Calculated properties

[MACE-MPA-0 (machine-learned potential)] Ti3V2CN4 (R-3m): bulk modulus B0 = 242 GPa
[PET-MAD-S 1.6 (machine-learned potential)] SiSn (I-4m2): average volume per atom = 21.8 Å³ per atom
[r2SCAN] Hf3TaC4 (Pm-3m): average volume per atom = 12.0 Å³ per atom
[PET-OMat-S (machine-learned potential)] AuInSSe (R3m): enthalpy of formation = -0.19 eV/atom
[mBJ] MgCd2Zn2S5 (R3m): reciprocal of the direction-averaged inverse hole effective mass = 0.739 m0
[rev-vdW-DF2] Ta3NbN4 (C2) (remark: doubtful): electron effective mass = 0.53 m0
[PBEsol] Cu: C44 = 92.03 GPa, νH = 0.341, aggregate compressional wave velocity VP = 5.119 km/s, isotropic aggregate VS = 2.514 km/s, elastic Debye temperature θD = 374.0 K [experimental value: C44 75.4 GPa (fcc), Poisson's ratio 0.33 (polycrystal, cast), longitudinal speed of sound 4700 m/s (typical value), transverse speed of sound 2260 m/s (mean value), Debye temperature 315 K (fcc, 298 K)]
[PBE+D3(BJ)] CaMg2Bi2 (P-3m1), +0.5% biaxial strain parallel to (0001): reciprocal of the direction-averaged inverse hole effective mass = 0.103 m0, strain energy Es = 0.403 meV per atom, average in-plane stress (tensile positive) = 0.428 GPa [experimental value: unstrained CaMg2Bi2 (P-3m1): hole mass 0.46 m_e (single crystal, density-of-states mass from room-temperature Seebeck and Hall data)]
[r2SCAN] wurtzite CrSe (remark: doubtful: it includes the strain energy of another functional's geometry): enthalpy of formation = -0.53 eV/atom
[rev-vdW-DF2] SnGe4STe4 (R3m), +0.8% biaxial strain in the (0001) plane: calculated band gap = 0.60 eV
[PET-MAD-S 1.6 (machine-learned potential)] Rb3CuO2 (P21/c), strained +4.5% in shear between [100] and [010]: strain energy Es = 1.802 meV per atom, shearing stress = 0.542 GPa
[PET-OMat-S (machine-learned potential)] tetragonal SrSnO3: average volume per atom = 13.8 Å³ per atom [experimental value: SrSnO3 (Pnma): volume 13.13 Å³/atom (diffraction)]
[r2SCAN] orthorhombic ZnSiN2 (Pna21), +2.4% biaxial strain parallel to (010): strain energy Es = 15.39 meV per atom, average in-plane stress (tensile positive) = 9.982 GPa
[PBE] ScF3 (Pm-3m): static relative permittivity = 8.4
[PBEsol] cubic LaAlO3 (Pm-3m): unit-cell edge length a = 3.776 angstrom, density = 6.599 g cm⁻³, mean nearest-neighbour distance = 2.044 angstrom, shortest O–neighbor distance in the first coordination shell = 1.888 angstrom, distance from O to its farthest first-shell neighbor = 1.888 angstrom [experimental value: a = 3.791 Å (cubic perovskite); LaAlO3 (rhombohedral perovskite, R-3c): density 6.51 g/cm³]
[PBEsol] GeSb2Te4 (I-4m2), 2 GPa: average volume per atom = 29.5 Å³ per atom
[PBEsol] In3NAs2 (Imm2), +3% biaxial strain in the (001) plane: average volume per atom = 23.6 Å³ per atom
[PBEsol] gamma-TaNO, +1% biaxial strain parallel to (001): average volume per atom = 13.5 Å³ per atom [experimental value: unstrained TaNO (C2/m): volume 13.51 Å³/atom (diffraction)]
[PBEsol] Y2AlGaN4 (R3m): enthalpy of formation = -1.11 eV/atom
[LDA] TaRuCoAl (P4mm): enthalpy of formation = -0.50 eV/atom
[MACE-MPA-0 (machine-learned potential)] GaPt7 (Fm-3m): G_VRH = 60.74 GPa, aggregate Young's modulus Y (VRH) = 167.9 GPa, C11 = 290.6 GPa, C12 = 209.7 GPa, C44 = 79.80 GPa, νH = 0.382
[TPSS] W7Mo (P-4m2), +1.5% uniaxial strain parallel to [110]: density of states within about 0.2 eV of the Fermi energy = 0.340 states/eV per atom
[r2SCAN] Ga5N2Sb3 (Imm2), 3 GPa: average volume per atom = 18.2 Å³ per atom
[MACE-MPA-0 (machine-learned potential)] VZrS4, nanosheet: enthalpy of formation = -1.13 eV/atom
[PBE] B3Al2Sb5 (I-4m2), +0.5% biaxial strain parallel to (001): average volume per atom = 23.0 Å³ per atom
[PBE] Ba2Sn (Pnma), +4.5% strain along the [001] axis, no transverse cell relaxation: mean nearest-neighbour distance = 3.642 angstrom, shortest Ba–neighbor distance in the first coordination shell = 3.607 angstrom, distance from Ba to its farthest first-shell neighbor = 3.750 angstrom
[optB86b-vdW] MnMo (Pm-3m): average volume per atom = 13.1 Å³ per atom
[PBE+D3(BJ)] Mo2ReS6 (P3m1), +1.5% biaxial strain parallel to (0001): total magnetic moment per atom = 0.07 μ_B/atom
[PET-MAD-S 1.6 (machine-learned potential)] alpha-BiB3O6 (C2), (100)-plane biaxial strain: +2.25%, cell clamped out of plane (remark: doubtful: it relaxed to a cell whose proportions differ from the given one's by over 8%; without LO-TO splitting): highest-frequency Γ mode without LO–TO splitting = 1415 1/cm [experimental value: unstrained BiB3O6 (C2): highest zone-centre phonon 1484 cm⁻¹ (single crystal, 300 K, polarized infrared reflectivity)]
[LDA] ZrTiPb2 (Pmma), +3% uniaxial strain parallel to [100]: unit-cell edge length a = 8.511 angstrom, lattice constant b = 4.041 angstrom, unit-cell edge length c = 4.998 angstrom, density = 10.69 g cm⁻³, mean nearest-neighbour distance = 2.936 angstrom, shortest Ti–neighbor distance in the first coordination shell = 2.936 angstrom
[PBE] Au2Ni3Sn2 (Cm), -1.6% uniaxial strain parallel to [010]: unit-cell edge length a = 11.79 angstrom, lattice constant b = 4.008 angstrom, unit-cell edge length c = 5.371 angstrom, density = 11.31 g cm⁻³, mean nearest-neighbour distance = 2.552 angstrom, shortest Ni–neighbor distance in the first coordination shell = 2.465 angstrom
[LDA] HfTi3Si4 (Pm), +0.75% shear strain between [100] and [010]: density of states within about 0.4 eV of the Fermi energy = 0.371 states/eV per atom, strain energy Es = 0.433 meV per atom, shearing stress = 1.242 GPa